Computed values

Within r2SCAN, corrected for spin-orbit coupling, tetragonal AuBr3Cs perovskite (I4/mmm) is found to have a formation energy of -1.04 eV per atom. Within r2SCAN+D3, hexagonal H9K2Re (P-62m) is found to have a formation energy of -0.34 eV per atom. cubic Laves phase Al2Gd was studied in HSEsol, where its formation energy equals -0.59 eV per atom. Within r2SCAN+D4, triclinic P4Ru is found to have a formation energy of -0.56 eV per atom. tetragonal H2O4PRb was studied in rVV10, where its formation energy equals -1.87 eV per atom. Experiment gives H2O4PRb (I-42d) a formation enthalpy of -1569.7 kJ/mol (298 K). orthorhombic Al2NiY (Cmcm) was studied in vdW-DF3-opt2, where its formation energy equals -0.68 eV per atom. D024 Pd3Zr was studied in vdW-DF2, where its formation energy equals -0.77 eV per atom. When it is measured, the formation enthalpy is -338 kJ/mol, or -0.875 eV per atom. Within r2SCAN meta-GGA, Mo2C (Pbcn) is found to have a formation energy of -0.12 eV per atom. In experiments on it, the formation enthalpy is -52.3 kJ/mol (orthorhombic, 298 K). Within AM05, LuNiSi3 (Cmmm) is found to have a formation energy of -0.75 eV per atom. Within MS2, orthorhombic S3Th2 (Pnma) is found to have a formation energy of -2.04 eV per atom. When it is measured, the formation enthalpy is -259 kcal/mol (298 K). Within DFT (PBEsol), orthorhombic GeP4Rb4Se12 (Pca2_1) is found to have a formation energy of -0.53 eV per atom. cubic Laves phase Co2Ta was studied in BEEF-vdW, with its ensemble's spread, where its formation energy equals -0.17 eV per atom. Within r2SCAN+rVV10, orthorhombic Cs2O4S (Pnma) is found to have a formation energy of -2.11 eV per atom. Experiment gives it a formation enthalpy of -1443 kJ/mol (orthorhombic). Within HSE06+D3, monoclinic InNbO4 (P2/c) is found to have a formation energy of -2.34 eV per atom. tetragonal O2Zr was studied in r2SCAN+D4, where its formation energy equals -3.77 eV per atom. In experiments on O2Zr (phase not stated), the formation enthalpy is -1100 kJ/mol (293 K). tetragonal GdRh2Si2 (I4/mmm) was studied in RPBE, where its formation energy equals -1.09 eV per atom. Within r2SCAN+D4, wurtzite AlN is found to have a formation energy of -1.69 eV per atom. When AlN (P63mc) is measured, the formation enthalpy is -318.4 kJ/mol (wurtzite, 300 K). rutile F2Fe (P4_2/mnm) was studied in DFT (PBEsol), where its formation energy equals -1.86 eV per atom. Experimentally, it has a formation enthalpy of -711.3 kJ/mol (298 K). Within RPA, zinc-blende BP (F-43m) (on the r2SCAN structure) is found to have a formation energy of -0.52 eV per atom. Measurements on it find a formation enthalpy of -27.6 kcal/mol (cubic, 298 K). Within r2SCAN+D4, Ba2BiFeS5 (Pnma) is found to have a formation energy of -1.45 eV per atom. marcasite-type RuSb2 was studied in DFT (PBEsol), where its formation energy equals -0.25 eV per atom. In the lab, RuSb2 (Pnnm) shows a formation enthalpy of -50.39 kJ/mol (powder, high-temperature direct synthesis calorimetry). Within HSEsol, monoclinic Br2Hg3Se2 (C2/m) is found to have a formation energy of -0.47 eV per atom. zinc-blende CuF was studied in vdW-DF-cx, where its formation energy equals -0.74 eV per atom. Within rev-vdW-DF2, cubic GdN (Fm-3m) is found to have a formation energy of -1.76 eV per atom. As measured, GdN (Fm-3m) has a formation enthalpy of -331 kJ/mol (rock salt).